[HISS] monoclinic Re₂W₂TeSSe₆ [Pm, #6]: density of states within about 0.4 eV of the Fermi level = 0.293 states/eV per atom
[SevenNet-l3i5 (machine-learned potential)] orthorhombic CuAgLi [Imm2, #44]: lowest optical phonon at the zone centre (negative if imaginary) = 101.1 cm⁻¹
[TM] trigonal Sn₂TiS₃Se₃ [P3m1, #156]: calculated smallest direct gap = 0.457 eV
[PET-OMat-S (machine-learned potential)] orthorhombic NiZr₂P [Amm2, #38]: formation energy = -1.0 eV/atom
[GLLB-SC] B1 gallium mononitride: calculated smallest direct gap = 3.285 eV [measured: GaN (wurtzite, P63mc): band gap = 3.5 eV]
[r2SCAN] L12 Pt₃Hf [Pm3̄m, #221]: volume = 16 Å³/atom [measured: Pt3Hf (P63/mmc): volume = 15.83 Å³/atom (diffraction)]
[HISS] AlTi₂C MAX phase [P6₃/mmc, #194]: calculated band gap = 0.0 eV [measured: band gap = 0 eV (MAX phase, a metal, no gap)]
[optPBE-vdW] orthorhombic Ta₂ZrC [Cmmm, #65], biaxially strained by +2% in the (001) plane, cell otherwise fixed (remark: without LO-TO splitting): highest zone-center phonon = 701 cm-1